Calculated properties

According to DFT-PBEsol, Pt5Ru3 (space group Cmmm) has a formation energy from the elements of 0.0 eV per atom.
According to PBEsol+DMFT, Na2O3Pd (space group C2/m) has a calculated energy gap of 2.0 eV.
At the r2SCAN-L level, A15 Cr3Rh (space group Pm-3n) (+1% biaxial strain in the (001) plane, other dimensions held) shows a D(E) averaged from about 0.2 eV below to about 0.2 eV above E_F of 1.696 states/eV per atom, a strain energy of 4.442 meV/atom and a ⟨σ_∥⟩ (tension positive) of 5.834 GPa.
According to DFT (LDA), Fe5Pt2 (space group C2/m) (keeping the Fe5Co2 lattice) has a magnetic moment of 1.6 Bohr magnetons per atom.
According to PET-MAD-S 1.6 (machine-learned potential), Ge2NZr6 (space group P-31m) (under biaxial strain of -2% in the (11-20) plane) has a volume per atom of 20 Å³/atom.
According to TASK, I6KMnSnTl (space group R3) has a hole conductivity effective mass (directional harmonic mean) of 0.516 m_0 and a largest single-site spin moment (m_max) of 4.530 μ_B.
According to DFT (LDA), Co2MgSi (space group Fm-3m) has a volume per atom of 11 Å³/atom.
According to GW (G0W0 from PBEsol), BiGe2ScTe5 (space group P3m1) (under biaxial strain of -3% in the (0001) plane) has a calculated E_g^dir of 0.904 eV.
According to DFT-PBEsol, USb2 (uranium diantimonide) (space group Pnma) has a D(E) averaged from about 0.4 eV below to about 0.4 eV above E_F of 2.266 states/eV per atom, a spin polarization near E_F of 82.83 %, an isotropic shear modulus μ (Hill approximation) of 39.00 GPa, a VRH Young's modulus of 100.5 GPa, a largest single-site spin moment (m_max) of 1.955 μ_B and a ν_VRH of 0.289. In the lab, USb2 (P4/nmm) shows an ordered moment of 1.88 μB (for U).
At the SCAN+rVV10 level, Ba2CuO3 (space group Immm) shows a D(E) averaged from about 0.2 eV below to about 0.2 eV above E_F of 0.115 states/eV per atom.
According to DFT-r2SCAN, Ir4PdSc5 (space group P4/mmm) has a volume per atom of 17 Å³/atom.
At the SevenNet-l3i5 (machine-learned potential) level, Pd3Pt3Zr2 (space group Pmmm) shows a bulk modulus B of 191 GPa.